First-principles data

r2SCAN predicts that TiNi₃ (Pmmn) has a formation energy per atom of -0.4 eV/atom. In experiments on TiNi3 (P63/mmc), the formation enthalpy is -175 kJ/mol, or -0.454 eV/atom (solution calorimetry in liquid Al).
MACE-MPA-0+D3(BJ) (machine-learned potential) predicts that C₅H₉NO₃S (P1) has a formation energy per atom of -0.6 eV/atom.
LDA predicts that LaRh₂Ga₂ (P4/nmm) (remark: doubtful: it includes the strain energy of another functional's geometry) has a formation energy per atom of -0.8 eV/atom.
AM05 gives Co2NiIn2 (R3m) (remark: doubtful: it includes the strain energy of another functional's geometry) a formation energy per atom of 0.2 eV/atom.
r2SCAN predicts that ZnGeSb2 (R3m) (remark: doubtful) has a formation energy per atom of 0.0 eV/atom.
PBEsol predicts that Gd₄PdO₇ (C2/m) has a formation energy per atom of -3.0 eV/atom.
RPA@r²SCAN gives distrontium iridium tetroxide (Sr₂IrO₄) (I4/mmm) a formation energy per atom of -2.1 eV/atom.
rev-vdW-DF2 gives Pt₅Se₈Te₂ (P3m1) a formation energy per atom of -0.4 eV/atom.
LAK gives SnGeSi4 (P-3m1) (remark: doubtful: it includes the strain energy of another functional's geometry) a formation energy per atom of 0.1 eV/atom.
rVV10 predicts that C4H10F4GeS2 (P21/c) has a formation energy per atom of -0.8 eV/atom.
RPA@r²SCAN gives HfTeSe₄ (P2/m) a formation energy per atom of -0.7 eV/atom.
PBEsol gives Pb3Zn2S2Te3 (Imm2) a formation energy per atom of -0.3 eV/atom.